Simulation summary

## Pt4Cu in I4/mmm
r2SCAN results
remark: without LO-TO splitting
highest phonon wavenumber at q = 0 (without LO–TO splitting): 225 1/cm

## ScNb3Zr2 in P-62m
PBEsol results
remark: without LO-TO splitting
highest phonon wavenumber at q = 0 (without LO–TO splitting): 242 1/cm

## Mg3CdO4 in Cmmm
BEEF-vdW results
E_f: -2.3 eV per atom

## Ca3PCl3 in Cmmm
r2SCAN results
theoretical density: 2.333 g/cm^3
average distance from each atom to its closest neighbor: 2.840 Å
length of lattice vector a: 8.034 Å
b-axis lattice constant: 8.035 Å
unit cell dimension c: 5.681 Å
mean Ca-site bond distance (CN = 4): 2.841 Å

## VMn3Ga2C2 in P3m1
LDA results
DOS within ~0.2 eV of EF: 0.715 states/eV per atom
spin polarization around the Fermi energy: -6.52 %
maximum site-projected spin moment: 2.101 μB

## Cu4Si in I4/m, uniaxially strained by +1.5% along [001]
PET-MAD-S 1.6 (machine-learned potential) results
mean atomic volume: 12 Å³ per atom

## AgSnGaF6 in P312
AM05 results
theoretical direct band gap: 2.505 eV

## Ti8CO in Fm-3m
PBEsol results
incompressibility: 160 GPa

## Cu2MnSiSe4 in I-42m, biaxially strained by +1.6% in the (001) plane
PBEsol results
total magnetic moment per atom: 0.6 μB per atom

## MgCdZn2Se2S2 in C2, biaxially strained by -1.5% in the (001) plane
r2SCAN results
lowest zone-center optical phonon frequency (negative if imaginary): 65.95 1/cm

## α-SnS in Pnma, at 4.5 GPa
r2SCAN results
length of lattice vector a: 10.94 Å
b-axis lattice constant: 3.927 Å
unit cell dimension c: 4.220 Å
theoretical density: 5.526 g/cm^3
average distance from each atom to its closest neighbor: 2.608 Å
shortest Sn–neighbor distance in the first coordination shell: 2.608 Å
experiment: SnS (Pnma) at ambient pressure: density = 5.08 g/cm³ (288 to 298 K); SnS (orthorhombic layered, Pnma): a = 3.98, b = 4.33, c = 11.18 Å (on the paper's own axes)

## Cu2HgSnSe2Te2 in Fmm2, +0.5% uniaxial strain along [010]
SevenNet-0 (machine-learned potential) results
lowest zone-center optical phonon frequency (negative if imaginary): 30.19 1/cm

## SnGe3 in R3m, biaxially strained by +0.5% in the (0001) plane
r2SCAN results
length of lattice vector a: 4.200 Å
unit cell dimension c: 20.46 Å
theoretical density: 5.364 g/cm^3
average distance from each atom to its closest neighbor: 2.515 Å
shortest Sn–neighbor distance in the first coordination shell: 2.604 Å
longest Sn bond length in the first coordination shell: 2.655 Å

## Cs2ZnF4 in I4/mmm
PBEsol results
polycrystalline shear modulus in the Voigt-Reuss-Hill approximation: 15.03 GPa
Hill-averaged Young's modulus: 39.55 GPa
second-order elastic constant C11: 62.92 GPa
second-order elastic constant C12: 27.37 GPa
second-order elastic constant C13: 22.39 GPa

## InGa5P5Sb in P3m1
SevenNet-0 (machine-learned potential) results
remark: without LO-TO splitting
highest phonon wavenumber at q = 0 (without LO–TO splitting): 336 1/cm

## Sn6Si3Ge in R3m, uniaxially strained by -0.5% along [11-20]
r2SCAN results
length of lattice vector a: 4.349 Å
unit cell dimension c: 53.32 Å
theoretical density: 4.975 g/cm^3
average distance from each atom to its closest neighbor: 2.589 Å
shortest Sn–neighbor distance in the first coordination shell: 2.593 Å
longest Sn bond length in the first coordination shell: 2.845 Å

## Ca4AuZn in P4/mmm
MS2 results
DOS within ~0.2 eV of EF: 0.860 states/eV per atom

## Ag2ZnI4 in P-42m
optB88-vdW results
elastic-constant Debye temperature TD: 99.57 K

## Ti6ZnGa in Pm-3
HSE06 results
E_f: -0.2 eV per atom

## Zr3Rh2NiGa3 in P-62m
HSE06 results
mean atomic volume: 16 Å³ per atom

## Be2SnSiAs4 in I-4, biaxially strained by +0.8% in the (110) plane
PBEsol results
mean atomic volume: 21 Å³ per atom

## magnesium silicide in Fm-3m, pressure: 3 GPa
SG4 results
mean atomic volume: 20 Å³ per atom
experiment: Mg2Si (Fm-3m) at ambient pressure: volume = 21.22 Å³/atom (diffraction)

## SnGe8Si3 in Pmm2
PET-MAD-S 1.6 (machine-learned potential) results
mean atomic volume: 23 Å³ per atom

## Ga5N2P2Sb in R3m
N12 results
mean atomic volume: 18 Å³ per atom